Crystal  Space group  Functional  Remark  Result  experiment
Nb4VSn2Si  I4/mcm  r²SCAN  -  highest magnetic moment on any atom 1.66 μB; Js 0.00 T; magnitude of the spin polarisation P at the Fermi energy 0.0 %; E(lowest non-FM order) − E(FM) -141 meV per magnetic atom  -
ordered FeAs0.5P0.5  P21/m  r²SCAN  -  highest magnetic moment on any atom 1.62 μB; Js 0.00 T; magnitude of the spin polarisation P at the Fermi energy 0.0 %; E(lowest non-FM order) − E(FM) -122 meV per magnetic atom  -
KZrTe2  R-3m  r2SCAN+rVV10  -  highest magnetic moment on any atom 0.28 μB; Js 0.04 T; magnitude of the spin polarisation P at the Fermi energy 29 %; E(lowest non-FM order) − E(FM) 1 meV per magnetic atom  -
MnCo5Ge2  P4/mmm  r²SCAN  -  highest magnetic moment on any atom 3.34 μB; Js 1.31 T; magnitude of the spin polarisation P at the Fermi energy 39 %; E(lowest non-FM order) − E(FM) 170 meV per magnetic atom  -
TiWRu2P2  P21/m  r²SCAN  the magnetic order is undecided  highest magnetic moment on any atom 0.28 μB; Js 0.05 T; magnitude of the spin polarisation P at the Fermi energy 4 %; E(lowest non-FM order) − E(FM) 5.4 meV per magnetic atom  -
ThUTe2  P4/mmm  r²SCAN  -  highest magnetic moment on any atom 2.82 μB; Js 0.00 T; magnitude of the spin polarisation P at the Fermi energy 0.0 %; E(lowest non-FM order) − E(FM) -36 meV per magnetic atom  -
Mn4Cu3As4  Pm  r²SCAN  -  highest magnetic moment on any atom 4.01 μB; Js 0.00 T; magnitude of the spin polarisation P at the Fermi energy 0.0 %; E(lowest non-FM order) − E(FM) -181 meV per magnetic atom  -
EuPb2As2  P-3m1  r2SCAN+rVV10  the magnetic order is undecided  highest magnetic moment on any atom 6.80 μB; Js 0.54 T; magnitude of the spin polarisation P at the Fermi energy 56 %; E(lowest non-FM order) − E(FM) 1 meV per magnetic atom  -
MnCN2  R-3m  r²SCAN  -  highest magnetic moment on any atom 4.19 μB; Js 0.00 T; E(lowest non-FM order) − E(FM) -65 meV per magnetic atom  -
MnCu4In  P63mc  r²SCAN  -  highest magnetic moment on any atom 4.20 μB; Js 0.60 T; magnitude of the spin polarisation P at the Fermi energy 34 %; E(lowest non-FM order) − E(FM) 50 meV per magnetic atom  ordered moment 4.5 μB (for Mn, at 22 K, by neutron diffraction)
PuMg2Ni2  Pmmn  r²SCAN  -  highest magnetic moment on any atom 4.60 μB; Js 0.00 T; magnitude of the spin polarisation P at the Fermi energy 0.0 %; E(lowest non-FM order) − E(FM) -8 meV per magnetic atom  -
LaGdAc2O6  Pm  r²SCAN  -  highest magnetic moment on any atom 6.85 μB  -
Eu2Pd4As3  I-4m2  r²SCAN  the magnetic order is undecided  highest magnetic moment on any atom 6.75 μB; Js 0.87 T; magnitude of the spin polarisation P at the Fermi energy 51 %; E(lowest non-FM order) − E(FM) 1 meV per magnetic atom  -
Gd3Sc3IrPd2  P-62m  GGA-PBE  -  highest magnetic moment on any atom 7.08 μB; Js 1.29 T; magnitude of the spin polarisation P at the Fermi energy 8 %; E(lowest non-FM order) − E(FM) 12 meV per magnetic atom  -
EuPb2Sb2  P-3m1  r2SCAN+rVV10  the magnetic order is undecided  highest magnetic moment on any atom 6.88 μB; Js 0.47 T; magnitude of the spin polarisation P at the Fermi energy 60 %; E(lowest non-FM order) − E(FM) 1.4 meV per magnetic atom  -
FeCo2Sn3  Cmmm  r²SCAN  -  highest magnetic moment on any atom 2.79 μB; Js 0.00 T; magnitude of the spin polarisation P at the Fermi energy 0.0 %; E(lowest non-FM order) − E(FM) -17 meV per magnetic atom  -
GdPdAl  P-62m  r²SCAN  -  highest magnetic moment on any atom 7.12 μB; Js 1.42 T; magnitude of the spin polarisation P at the Fermi energy 6 %; E(lowest non-FM order) − E(FM) 1 meV per magnetic atom  -
hexagonal VSi2  -  r²SCAN  the magnetic order is undecided  highest magnetic moment on any atom 0.18 μB; Js 0.06 T; magnitude of the spin polarisation P at the Fermi energy 16 %; E(lowest non-FM order) − E(FM) 1 meV per magnetic atom  -
2H-SrCoO3  -  r2SCAN+U  the magnetic order is undecided  highest magnetic moment on any atom 0.96 μB; Js 0.20 T; E(lowest non-FM order) − E(FM) 0.0 meV per magnetic atom  SrCoO3 (Pm-3m): net moment 0.5 μB/atom (on a bulk sample); SrCoO3 (cubic perovskite, Pm-3m): ordered moment 2.1 μB (polycrystal, for Co, electrochemical synthesis)
MoCoNi2  I4/mmm  r²SCAN  -  highest magnetic moment on any atom 1.29 μB; Js 0.00 T; magnitude of the spin polarisation P at the Fermi energy 0.0 %; E(lowest non-FM order) − E(FM) -49 meV per magnetic atom  -
K3FeO4  Fmm2  r2SCAN+U  -  highest magnetic moment on any atom 2.33 μB; Js 0.00 T; E(lowest non-FM order) − E(FM) -6.1 meV per magnetic atom  -
VCr  Pm-3m  r²SCAN  -  highest magnetic moment on any atom 1.69 μB; Js 0.33 T; magnitude of the spin polarisation P at the Fermi energy 66 %  -
LaHo2Ni2  C2/m  r²SCAN  4f moments left out; the magnetic order is undecided  highest magnetic moment on any atom 0.05 μB; Js 0.03 T; magnitude of the spin polarisation P at the Fermi energy 10 %; E(lowest non-FM order) − E(FM) 2.8 meV per magnetic atom  -
La2AlGe  Pmmn  GGA-PBE  -  highest magnetic moment on any atom 0.12 μB; Js 0.03 T; magnitude of the spin polarisation P at the Fermi energy 3 %; E(lowest non-FM order) − E(FM) 9.1 meV per magnetic atom  -